Computed values

| compound | space group | case | experiment | theory | mean atomic volume [Å³ per atom] |
|---|---|---|---|---|---|
| MgCr4O8 | F-43m | - | - | PET-OMat-S (machine-learned potential) | 11.5 |
| TmNi3Al4O12 | Im-3 | - | - | PBE+U | 9.2 |
| ScInN2 | R-3m | - | - | r2SCAN meta-GGA | 12.0 |
| Pb2ZrTiO6 | P4/mmm | at 2.5 GPa | - | DFT (PBEsol) | 13.0 |
| MgZn3O4 | Pc | - | - | PET-OMat-S (machine-learned potential) | 12.4 |
| Ga3P2As | Cm | - | - | DFT-LDA | 20.5 |
| Zn2STe | R3m | uniaxial strain ∥ [0001]: +2.25% | - | r2SCAN meta-GGA | 24.0 |
| CoPdNi2Ge4 | Pm | - | - | DFT-LDA | 13.4 |
| NiSi2 | Fm-3m | at 12 GPa | NiSi2 (Fm-3m) at ambient pressure: volume 13.17 Å³/atom (diffraction) | DFT (PBE) | 12.5 |
| Li4Ti3Cr2O12 | P-1 | - | - | PBE+U | 10.1 |
| LaRu3Si2 | P6/mmm | - | LaRu3Si2 (P63/m): volume 16.55 Å³/atom (diffraction) | CHGNet 0.3.0 (machine-learned potential) | 16.9 |
| BiSbNb2Cl16 | C2 | uniaxial strain ∥ [010]: +2% | - | PET-OMat-S+D3(BJ) (machine-learned potential) | 29.1 |
| SnSi15 | Amm2 | - | - | GFN1-xTB (tight binding) | 22.5 |
| TaCo2Ag | P4/mmm | - | - | DFT (PBE) | 13.7 |
| Hf4CN3 | Pm-3m | +0.5% (001) biaxial strain | - | PET-MAD-S 1.6 (machine-learned potential) | 11.9 |
| Cd2HgZnS4 | P3m1 | P3m1 ordered phase, 30% dissimilar pairs | - | Stillinger-Weber (force field) | 23.5 |